- TiTaSi4 [C2]: DFT (PBEsol) density of electronic states g(E) within roughly 0.4 eV on either side of the Fermi level 0.419 states/eV per atom
- Sc4AsP3 [Pm-3m]: PET-OMat-S (machine-learned potential) E_f -1.46 eV/atom
- HfZr2TiN4 [I4/mmm], neutral nitrogen vacancy (V_N) (next to 2 Hf, 2 Ti and 2 Zr), 32-atom cell: DFT (PBEsol) density of electronic states g(E) within roughly 0.4 eV on either side of the Fermi level 0.382 states/eV per atom
- ZnHgSTe [P3m1], (11-20) surface, 8.6 Å film: PBE+D3 VBM depth below vacuum 5.56 eV
- MnPTe3, nanosheet: DFT-LDA density of electronic states g(E) within roughly 0.4 eV on either side of the Fermi level 0.616 states/eV per atom, spin polarization near the Fermi level 11.92 %, largest atomic spin magnetic moment 3.752 μB
- Mn2AlAs [P21]: DFT-LDA magnetic moment per atom 0.92 μB/atom
- CdAl [R-3m], (10-10) surface, 3.4 Å film: DFT (PBEsol) specific surface energy 0.75 J m-2
- K2Pb7 [P-3m1]: PET-OMAD-S (machine-learned potential) (remark: doubtful: it relaxed to a cell whose proportions differ from the given one's by over 8%) single-crystal elastic constant C44 3.33 GPa
- ScAlN2 [Cm], (010) surface, 10.1 Å film: DFT (PBE) EA 1.97 eV
- PtSi4 [P4/nbm], neutral antisite silicon on the platinum sublattice (Si_Pt), 40-atom cell: r2SCAN meta-GGA density of electronic states g(E) within roughly 0.4 eV on either side of the Fermi level 0.330 states/eV per atom
- epsilon-Ag3Sn [Pmmn], (100) surface, 7.2 Å film: DFT (PBEsol) average nearest-neighbor distance 2.911 Å, geometric slab thickness excluding atomic radii 5.010 Å, shortest interatomic distance d_min 2.858 Å
- Mn2IrCoGe2 [P-6m2]: SevenNet-l3i5 (machine-learned potential) (remark: without LO-TO splitting) ω_max(Γ) 265 cm⁻¹
- wurtzite aluminum monophosphide [P6_3mc]: optB86b-vdW computed smallest direct gap 2.439 eV; vs expt.: AlP (zincblende, F-43m): smallest direct gap 3.63 eV (at zone centre, extrapolated to 0 K)
- titanium monosilicide (TiSi), (010)-oriented film, about 8 Å thick, with Ta for the outermost Ti: DFT-LDA workfunction 4.24 eV
- diantimony trisulfide (Sb2S3) [P-3m1], nanosheet, 2 layers: r²SCAN+D4 VBM depth below vacuum 5.73 eV
- VTaO4 [Pmn2_1]: DFT-LDA density ρ 7.784 g cm⁻³, lattice constant a 2.959 Å, c-axis length 4.614 Å
- La4BiSb [I4mm], silicon substitutional on antimony (Si_Sb), 1 in 5: DFT (PBE) lattice constant a 4.678 Å, c-axis length 18.31 Å, avg. dopant–NN distance (9 neighbors) 3.277 Å, change in average atomic volume -0.887 %
- beta-titanium: r2SCAN meta-GGA density of electronic states g(E) within roughly 0.4 eV on either side of the Fermi level 2.169 states/eV per atom
- HfNi2Si2 [I4/mmm], (100) surface, 5.6 Å film: DFT (PBEsol) (remark: doubtful: it includes the strain energy of another functional's geometry) specific surface energy 2.64 J m-2
- hexagonal zinc thioindate [P6_3mc]: PBEsol0 computed band gap 1.68 eV; vs expt.: band gap 2.4 eV (hexagonal, powder, UV-vis diffuse reflectance)
- AlBN2, (11-20)-oriented film, about 9 Å thick ({110} on the underlying cubic axes), with P for the outermost N: PBE+D3(BJ) EA 3.59 eV
- GeBiSb3Te7 [P3m1], neutral antimony self-interstitial (Sb_i), 36-atom cell, from the pure elements: DFT-LDA (remark: doubtful: it includes the strain energy of another functional's geometry) E_f 1.89 eV
- zinc metasilicate (ZnSiO3) [C2/m], neutral silicon vacancy (V_Si), 30-atom cell: DFT (PBE) (remark: doubtful) computed widest DOS gap near the Fermi level EF 2.449 eV
- Mg2Cd2SeTe3 [Pmmm], neutral antisite cadmium on the magnesium sublattice (Cd_Mg), 32-atom cell: DFT (PBEsol) density of electronic states g(E) within roughly 0.4 eV on either side of the Fermi level 0.187 states/eV per atom
- Mg3ZnO4 [R-3m]: MACE-MPA-0 (machine-learned potential) average volume per atom 9.8 Å³/atom
- AlB2N3 [I-4m2], (100) surface, 8.1 Å film: DFT (PBEsol) VBM depth below vacuum 5.40 eV
- Ni2MnIn [Fm-3m]: DFT (PBE) density of electronic states g(E) within roughly 0.4 eV on either side of the Fermi level 0.681 states/eV per atom, spin polarization near the Fermi level -31.99 %, largest atomic spin magnetic moment 3.578 μB; vs expt.: ordered moment 3.7 μB (for Mn, 15 K, XMCD)
- antifluorite dimagnesium germanide: HSEsol computed band gap 0.50 eV; vs expt.: band gap 0.54 eV (antifluorite, 298 K)
- TaAl12 [Im-3], (001) surface, 3.8 Å film: PET-OMat-S (machine-learned potential) specific surface energy 1.15 J m-2
- Pt4SeS7, chlorine substitutional on sulfur (Cl_S) (site 1 of 3) in a sheet, 1 in 21: DFT (PBEsol) (remark: doubtful: the moment doesn't fit the electron count, so bands are partly filled on this k-mesh) cell spin magnetic moment 0.500 μB, largest atomic spin magnetic moment 0.049 μB
- zincblende aluminium arsenide, (110) surface, 14.1 Å film: DFT (PBE) VBM depth below vacuum 5.21 eV; vs expt.: AlAs (F-43m): ionisation energy 6 eV
- SnGe [R-3m]: DFT (PBEsol) (remark: doubtful) density of electronic states g(E) within roughly 0.2 eV on either side of the Fermi level 0.047 states/eV per atom